Calculated properties

LDA gives In2PAs (P-4m2) (-2% biaxial strain in the (100) plane) a strain energy of 8.345 meV atom⁻¹ and a mean in-plane stress σ∥ (positive = tensile) of -2.552 GPa.
revPBE+D3(BJ) predicts that KHgCl₃ (No. 221) (remark: doubtful: it includes the strain energy of another functional's geometry) has a formation energy of -1.27 eV/atom. Measurements on KHgCl3 (phase not stated) find a formation enthalpy of -671.1 kJ/mol.
r²SCAN gives Pb₂HgSn₂Te₅ (No. 99) a crystallographic density Dx of 7.793 g/cm³, an average nearest-neighbor distance ⟨dNN⟩ of 3.099 Å, a unit-cell parameter a of 4.448 Å, a cell length c of 16.05 Å and a mean distance between the mercury site and the 6 closest atoms of 3.114 Å.
LDA gives gallium(III) nitride (GaN) a formation energy of -0.99 eV/atom. As measured, GaN (P63mc) has a formation enthalpy of -130 kJ/mol (a quantity whose measured values have been debated).
PBE gives cubic Laves phase NaAu₂ ((001) biaxial strain, ε = -1.5%) a lowest zone-center optical phonon frequency (negative if imaginary) of 54.10 1/cm.
PBEsol gives Sn₂GeSiO₈ (No. 35) ((010) biaxial strain, ε = -3.6%) a harmonic average of the effective mass of holes over crystal directions of 1.467 mₑ, a strain energy of 55.80 meV atom⁻¹ and a mean in-plane stress σ∥ (positive = tensile) of -25.44 GPa.
MACE-MPA-0 (machine-learned potential) predicts that Ca₂TiRuO₆ (No. 87) (remark: without LO-TO splitting) has a highest phonon wavenumber at q = 0 (without LO–TO splitting) of 760 1/cm.
HSE06@PBE gives aluminium tantalate (AlTaO₄) (No. 12) a calculated direct band gap of 6.349 eV.
LDA gives platinum (Pt) an electronic density of states near the Fermi level (within about 0.2 eV) of 1.742 states/eV per atom, a ⟨vF⟩ of 4.472 10⁵ m/s, a ħω_p (directional average) of 9.061 eV and a direction-averaged ρλ of 3.414 10⁻¹⁶ Ω m². Experimentally, it has a plasma energy of 5.15 eV (Drude fit by eye to infrared optical constants).
r²SCAN predicts that VO2 (Fm-3m) has a DOS at the Fermi level of 0.541 states/eV per atom, a ⟨vF⟩ of 1.528 10⁵ m/s, a spin polarisation near the Fermi level of 100 %, a largest atomic spin magnetic moment of 0.987 Bohr magnetons and a total energy with respect to the I4/m structure of 265.7 meV atom⁻¹.
LDA predicts that Sn3Ge5Se7Te (Pm) (remark: doubtful: it includes the strain energy of another functional's geometry) has a formation energy of -0.24 eV/atom.
PBEsol predicts that RbMnTe₂ (No. 119) ((001) biaxial strain, ε = +3%) has a unit-cell parameter a of 4.449 Å, a cell length c of 13.34 Å, a crystallographic density Dx of 4.977 g/cm³, an average nearest-neighbor distance ⟨dNN⟩ of 2.879 Å, a shortest bond length from Te to its first coordination sphere of 2.598 Å and a d_max from Te to its first coordination shell of 2.598 Å. In experiments on unstrained RbMnTe2 (I-4m2), a = 4.539, c = 15.055 Å (single crystal, single-crystal X-ray diffraction).
PBE+D3(BJ) gives face-centered cubic potassium metal a bulk modulus B of 4 GPa. Measurements on K (Im-3m) find a bulk modulus of 3.2 GPa (isothermal).
r2SCAN+D4 predicts that CdSCl (No. 11) has a calculated band gap of 0.00 eV.
LDA gives ruthenium metal (Ru) (No. 225) a bulk modulus B of 363 GPa. Measurements on Ru (P63/mmc) find a bulk modulus of 320.8 GPa (300 K).
PBEsol gives NbW₆ (No. 69) (-2% [100] uniaxial strain) a unit-cell parameter a of 3.102 Å, a b of 4.502 Å, a cell length c of 31.63 Å, a crystallographic density Dx of 17.99 g/cm³, an average nearest-neighbor distance ⟨dNN⟩ of 2.719 Å and a shortest bond length from W to its first coordination sphere of 2.713 Å.